DFT results

HgS2Te2Zn3 in Cm by Stillinger-Weber (force field) -> bulk modulus 75 GPa
AlN4ScY2 in Pmmm by PBEsol -> bulk modulus 187 GPa
Al2AsGa3P4 in R3m by PET-MAD-S 1.6 (machine-learned potential) -> bulk modulus 76 GPa
CoMo2Ta3 in P4/mmm by HSE06 -> bulk modulus 239 GPa
AsB2Nb4Sn in P-6m2 by SevenNet-l3i5 (machine-learned potential) -> bulk modulus 141 GPa
BeZnTe2 in Pmn21 by vdW-DF2 -> bulk modulus 42 GPa
HgPb3SeTe3 in Amm2 by HISS -> bulk modulus 29 GPa
Cl6LaRb3 in R-3 by PBEsol -> bulk modulus 14 GPa
TiAu4 in I4/mmm by PET-OMAD-S (machine-learned potential) -> bulk modulus 154 GPa
S3Se5Sn3W in P3m1 by rVV10 -> bulk modulus 37 GPa
AlCsH6NaRb in F-43m by SevenNet-0 (machine-learned potential) -> bulk modulus 23 GPa
AlBa3O in Pm-3m by SevenNet-0 (machine-learned potential) -> bulk modulus 36 GPa
CsF6I in R-3m by PBEsol -> bulk modulus 8 GPa
AuCsF5 in C2/m by PBEsol -> bulk modulus 18 GPa
akimotoite (MgSiO3) in R-3 by PBEsol -> bulk modulus 202 GPa; vs experiment: bulk modulus = 219 GPa (single crystal, high-pressure single-crystal X-ray diffraction)
Ga8Ni3Pd in Pm-3m by MACE-MPA-0 (machine-learned potential) -> bulk modulus 90 GPa